Ba1 Pt3 in C2/m, No. 12, neutral vacant Pt site (Va_Pt) (site 3 of 3), 36-atom cell by DFT-PBEsol -> density of states within about 0.4 eV of the Fermi energy 0.569 states/eV per atom
Co2 Pd1 Sc3 in P4/mmm, No. 123, neutral Sc-on-Co antisite defect (Sc_Co), 24-atom cell by DFT-r2SCAN -> density of states within about 0.4 eV of the Fermi energy 0.454 states/eV per atom, spin polarization near E_F 27.42 %, net spin magnetic moment per cell 3.516 μB, maximum site-projected spin moment 1.286 μB
Ba1 Ga2 Ni1 in Cmcm, No. 63, Ni-site Cu (Cu_Ni), 1 in 8 by r2SCAN+rVV10 (remark: doubtful: it includes the strain energy of another functional's geometry) -> substitution energy 0.26 eV
Cu2 Li3 O4 in C2/m, No. 12 by AM05 -> density of states within about 0.4 eV of the Fermi energy 0.417 states/eV per atom, maximum site-projected spin moment 0.000 μB
molybdenum ditelluride in P63mc, No. 186, freestanding sheet, 2 layers by r2SCAN+rVV10 -> energy of cleavage 0.37 J/m²
Au1 Ca1 Ga2 Pd1 in P4/nmm, No. 129 by DFT-HSE06 (remark: doubtful: it includes the strain energy of another functional's geometry) -> E_f -0.72 eV/atom
Ga3 Hf2 W1 in R-3m, No. 166 by DFT-r2SCAN -> incompressibility 159 GPa
Ni1 Pt4(110) slab in I4/m, No. 87, 8.6 Å film by DFT-HSE06 (remark: doubtful: it includes the strain energy of another functional's geometry) -> surface energy γ 2.02 J/m²
Ca1 Sr2(110) slab in I4/mmm, No. 139, 8.7 Å film by DFT-PBEsol -> workfunction 2.56 eV
Fe2 Mg1 Sc3(110) slab in P4/mmm, No. 123, 8.8 Å film by DFT-r2SCAN -> density of states within about 0.2 eV of the Fermi energy 0.826 states/eV per atom, spin polarization near E_F -6.17 %, maximum site-projected spin moment 2.758 μB
Bi1 In1 Mg14 in P4/mmm, No. 123, neutral In-on-Mg antisite defect (In_Mg) (site 3 of 5), 32-atom cell by HSEsol -> density of states within about 0.4 eV of the Fermi energy 0.365 states/eV per atom
Li2BaSrBi2 in P-3m1 by DFT-HSE06 -> E_f -0.98 eV/atom
K1 O4 Se1 in P-1, No. 2 by DFT-HSE06 -> volume 18.2 Å³ per atom
Ba1 Mn1 O6 Pt1 in P312, No. 149, neutral interstitial H atom (H_i), 27-atom cell by DFT-r2SCAN -> net spin magnetic moment per cell 4 μB, maximum site-projected spin moment 2.433 μB
Sc2Mo2C3 in P-1 by r2SCAN+D3(BJ) -> calculated band gap E_g 0.00 eV
ordered In0.6Al0.4As0.2Sb0.8(100) slab in I-4m2, No. 119, 6.7 Å film by DFT-HSE06 -> calculated smallest direct gap 0.855 eV
Br6 Ga1 Rb1 in P1, No. 1, Br-site Te (Te_Br) (site 3 of 6), 1 in 18 by GAM (remark: doubtful: it includes the strain energy of another functional's geometry) -> substitution energy 2.27 eV
Cr12 Fe1 Ru2 in I4/m, No. 87 by PET-OMat-S (machine-learned potential) -> θ_D from the mean sound velocity 526.1 K
Ti3CoZn2 in P4/mmm by OFR2 (remark: doubtful: it includes the strain energy of another functional's geometry) -> E_f -0.25 eV/atom
ordered MoS1.5Te0.5 in Pmc21, No. 26, freestanding sheet, 2 layers by rVV10 (remark: doubtful) -> ionization energy 6.04 eV
platinum disulfide in Pbca, No. 61, freestanding sheet, 2 layers by vdW-DF-cx -> calculated band gap E_g 1.55 eV [observed: PtS2 (1T layered, P-3m1): band gap 1.03 eV (few layers, film, 3.8 nm, 77 K, STS)]
Nb1 Ru5(100) slab in Cmmm, No. 65, 7.6 Å film by optB88-vdW (remark: doubtful: the average over energy may be far from the value at the Fermi level itself, and can even change the other way) -> density of states within about 0.2 eV of the Fermi energy 1.419 states/eV per atom
As1 Na1 Rb2 in P63/mmc, No. 194 by DFT-r2SCAN -> volume 35.9 Å³ per atom
Cu1 Ru4 Ti5(101) slab in P4/m, No. 83, 11.1 Å film by r2SCAN+SOC -> workfunction 3.49 eV